With MACE-MPA-0 (machine-learned potential), we obtain for a neutral O vacancy (site 2 of 3) in Mg4Zn3O7 [R3] (28-atom cell, from the pure elements) an E_f of 5.64 eV.
Calculations on substitutional chlorine on the sulfur site (ClS) in cubic Ag1 S4 Zr2 [#227] (sublattice concentration 1/32) with GGA-PBEsol yield a density of states within about 0.4 eV of the Fermi energy of 0.398 states/eV per atom.
Calculations on a (110)-oriented orthorhombic Ga1 La2 Rh2 surface [#64] (10.1-Å-thick slab) with GGA-PBEsol yield a specific surface energy of 1.24 J/m2.
Calculations on P substituting for Si (site 1 of 3) in SiO2 [C2/m] (1 in 12) with r2SCAN+rVV10 yield a net μ_spin per cell of 1 μ_B and a largest single-site spin moment (m_max) of 0.125 μ_B.
With HSE, we obtain for a neutral potassium vacancy defect (VK) in tetragonal Cs1 K1 S1 [#129] (supercell of 24 atoms) (remark: doubtful: the result may have an error that comes from the set-up or the analysis) a calculated largest gap near EF of 3.092 eV.
With LDA, we obtain for substitutional lead on the indium site (PbIn) (site 2 of 2) in rhombohedral Br6 In2 K1 Sc1 [#146] (sublattice concentration 1/6) a net μ_spin per cell of 0.985 μ_B and a largest single-site spin moment (m_max) of 0.404 μ_B.
Calculations on tetragonal Al1 In1 Sc4 Si4 [#83] with AM05 yield a density of states within about 0.4 eV of the Fermi energy of 0.406 states/eV per atom.
With HSE, we obtain for the (010) surface of LaRh6In5 [Cmmm] (20.4 Å film) a work function φ of 4.51 eV.
With r2SCAN+D3(BJ), we obtain for a (100)-oriented monoclinic Br6 Na3 V1 surface [#5] (6.7-Å-thick slab) (remark: doubtful: the cells may differ in a second way, such as a distortion that only some of them made, so their differences needn't come from the stated change) an electron affinity χ of 5.10 eV.
Calculations on a (100)-oriented tetragonal Al4 Ni3 Ti1 surface [#139] (7.7-Å-thick slab) with r²SCAN yield a ⟨dNN⟩ of 2.449 Å, a film thickness measured between the outermost atomic centers of 6.128 Å and a min. internuclear distance of 2.346 Å.
With DD-PBE0, we obtain for substitutional germanium on the indium site (GeIn) in CrVO4-type indium orthophosphate (sublattice concentration 1/6) a calculated largest gap near EF of 2.380 eV, a calculated HOMO-LUMO energy gap ΔEHL of 2.329 eV, a net μ_spin per cell of 1 μ_B and a largest single-site spin moment (m_max) of 0.307 μ_B. As measured, undoped InPO4 (Cmcm) has a band gap of 3.8 eV.
Calculations on monoclinic Ga1 H1 K1 [#12] with HSE12 yield a calculated bandgap of 0.00 eV.
Calculations on monoclinic ordered In0.6Ga0.4As [#5] with r²SCAN yield a V/N of 26.0 Å3/atom.
With PBE0+SOC, we obtain for substitutional zirconium on the tin site (ZrSn) in rutile tin(IV) oxide [#136] (12.5% Zr substitution) a calculated largest gap near EF of 4.103 eV and a calculated HOMO-LUMO energy gap ΔEHL of 4.103 eV. As measured, undoped SnO2 (P42/mnm) has a band gap of 3.6 eV (300 K, optical).
Calculations on substitutional tin on the gallium site (SnGa) in tetragonal Ga2 S2 Se1 [#109] (sublattice concentration 1/12) with SevenNet-0 (machine-learned potential) yield an energy of substitution of 0.90 eV.
Calculations on a (110)-oriented tetragonal Al2 Ge1 Se1 surface [#122] (8.1-Å-thick slab) with SOGGA yield a calculated bandgap of 0.74 eV.
Calculations on orthorhombic Cu5 Ni3 [#65] with HSEsol yield a density of states within about 0.4 eV of the Fermi energy of 0.415 states/eV per atom.
Calculations on a (11-20)-oriented rhombohedral Bi1 K1 Se1 Te1 surface [#160] (4.4-Å-thick slab) with HSE yield an electron affinity χ of 2.41 eV.
Calculations on substitutional cobalt on the ruthenium site (CoRu) in tetragonal Pt1 Ru1 Ta2 [#139] (sublattice concentration 1/8) with PET-OMat-S (machine-learned potential) yield an energy of substitution of 0.46 eV.
Calculations on a (10-10)-oriented rhombohedral Ag1 Cl3 Sn1 surface [#148] (4.1-Å-thick slab) with GGA-PBEsol yield a specific surface energy of 0.07 J/m2.
With r²SCAN, we obtain for the (101) surface of Ta4NiP [P4/mcc] (5.7 Å film) a ⟨dNN⟩ of 2.494 Å, a film thickness measured between the outermost atomic centers of 4.431 Å and a min. internuclear distance of 2.384 Å.
With HSE, we obtain for a (001)-oriented cubic Al5 S8 surface [#216] (9.8-Å-thick slab) a calculated bandgap of 0.00 eV.
Calculations on a (001)-oriented orthorhombic Al1 Ga2 Sr1 surface [#62] (5.7-Å-thick slab) with r²SCAN yield a density of states within about 0.2 eV of the Fermi energy of 0.387 states/eV per atom.
Calculations on Sn5Ge5Si2 [Pm] with MS-B86bl yield a density of states within about 0.4 eV of the Fermi energy of 0.058 states/eV per atom.
With GGA-PBEsol, we obtain for a neutral tellurium antisite on the selenium site (TeSe) (site 4 of 8) in a sheet of ordered MoSe1.6Te0.4 (supercell of 30 atoms) (remark: doubtful) an ionization potential of 5.12 eV.
Calculations on the (110) surface of FePt5Zn4 [P4/mmm] (7.9 Å film) with HSE yield a work function φ of 4.67 eV.
With PET-MAD-S 1.6+D3(BJ) (machine-learned potential), we obtain for a 2D slab of monoclinic S6 Ti1 Zr2 [#12] (thickness 1 layer) a heat of formation of -1.69 eV per atom.
With GGA-PBEsol, we obtain for substitutional bismuth on the tellurium site (BiTe) in rhombohedral Cd2 Mg2 S3 Te1 [#160] (sublattice concentration 1/4) (remark: doubtful: the moment doesn't fit the electron count, so bands are partly filled on this k-mesh) a net μ_spin per cell of 0.630 μ_B and a largest single-site spin moment (m_max) of 0.194 μ_B.
With HSE, we obtain for a film, in (101) orientation, of F1 I1 Rb1 (~8 Å thick, indexed on the ordered crystal's axes, outermost Rb replaced by K) a calculated lowest direct bandgap of 2.602 eV.
With vdW-DF-cx, we obtain for BaPdO3 [C2/m] a heat of formation of -1.72 eV per atom.
Calculations on a (11-20)-oriented trigonal Au2 Ge2 Sc1 Y1 surface [#156] (8.7-Å-thick slab) with r2SCAN+D3(BJ)+SOC (remark: doubtful: it includes the strain energy of another functional's geometry) yield a specific surface energy of 1.64 J/m2.
Calculations on a (010)-oriented monoclinic Cd1 Hg2 S3 surface [#9] (18.6-Å-thick slab) with r²SCAN yield an electron affinity χ of 5.05 eV.